Calculated properties

Crystal  Space group  Case  measured  Theory  Remark  Result
zinc blende cadmium(II) sulfide  F-43m, No. 216  -  formation enthalpy = -148 kJ/mol (give or take 0.022, at 298 K, by oxide melt solution calorimetry)  r2SCAN+D3  -  formation energy -0.80 eV per atom
erlichmanite (osmium(IV) sulfide)  -  -  formation enthalpy = -34.9 kcal/mol, or -0.504 eV/atom (298 K)  BEEF-vdW, with its ensemble's spread  -  formation energy -0.30 eV per atom
rutile tin(IV) oxide  P42/mnm, No. 136  -  shear modulus = 101 GPa (single crystal, Voigt-Reuss-Hill average of ultrasonic elastic constants), Young's modulus = 236 GPa (298 K), Poisson's ratio = 0.29 (298 K), C11 = 261.7 GPa (single crystal), C12 = 177.2 GPa (cassiterite (rutile structure), 298 K), C13 = 156 GPa (single crystal, ultrasonic pulse superposition)  optB88-vdW  -  isotropic shear modulus 85.1 GPa; isotropic Young's modulus 221 GPa; isotropic Poisson's ratio 0.297; elastic constant C11 219 GPa; elastic constant C12 156 GPa; elastic constant C13 132 GPa
zinc monoxide  -  -  a = 3.25, c = 5.206 Å (wurtzite, powder, biosynthesised at pH 12, crystallite size about 15 nm, X-ray diffraction)  vdW-DF2  -  lattice constant a 3.336 Å; lattice constant c 5.405 Å
zinc-blende GaSb  F-43m  -  refractive index = 3.9  HSEsol  of the electrons alone, at long wavelengths  refractive index 3.71; birefringence 0.000
CaCl2-type CaBr2  Pnnm  -  a = 6.584, b = 6.871, c = 4.342 Å (diffraction, on the paper's own axes)  DFT (LDA)  -  lattice constant a 6.344 Å; lattice constant b 6.753 Å; lattice constant c 4.207 Å
B2 RuGa  Pm-3m  -  -  r2SCAN+rVV10  -  cohesive energy 5.20 eV per atom
D022 VPt3  I4/mmm, No. 139  -  volume = 14.58 Å³/atom (diffraction)  r2SCAN0  -  volume 14.8 Å³ per atom
cadmium(II) telluride  -  on the r2SCAN+rVV10 structure  refractive index = 2.74 (single crystal, average index)  DFT-PBEsol  on the structure from r²SCAN+rVV10, of the electrons alone, at long wavelengths  refractive index 3.02; birefringence 0.000
tetragonal Sr2CdGe2OS6  P-421m, No. 113  on the r2SCAN structure  band gap = 2.95 eV (tetragonal)  G0W0 from r2SCAN, plus r2SCAN's shift by spin-orbit coupling  -  calculated band gap 4.32 eV
tetragonal NaAlGe  P4/nmm, No. 129  -  volume = 21.46 Å³/atom (diffraction)  DFT-PBE  -  volume 21.7 Å³ per atom
Pb2VO2(SeO3)2Cl  P21  -  volume = 15.75 Å³/atom (293 K, diffraction)  HSE06+D3  -  volume 15.3 Å³ per atom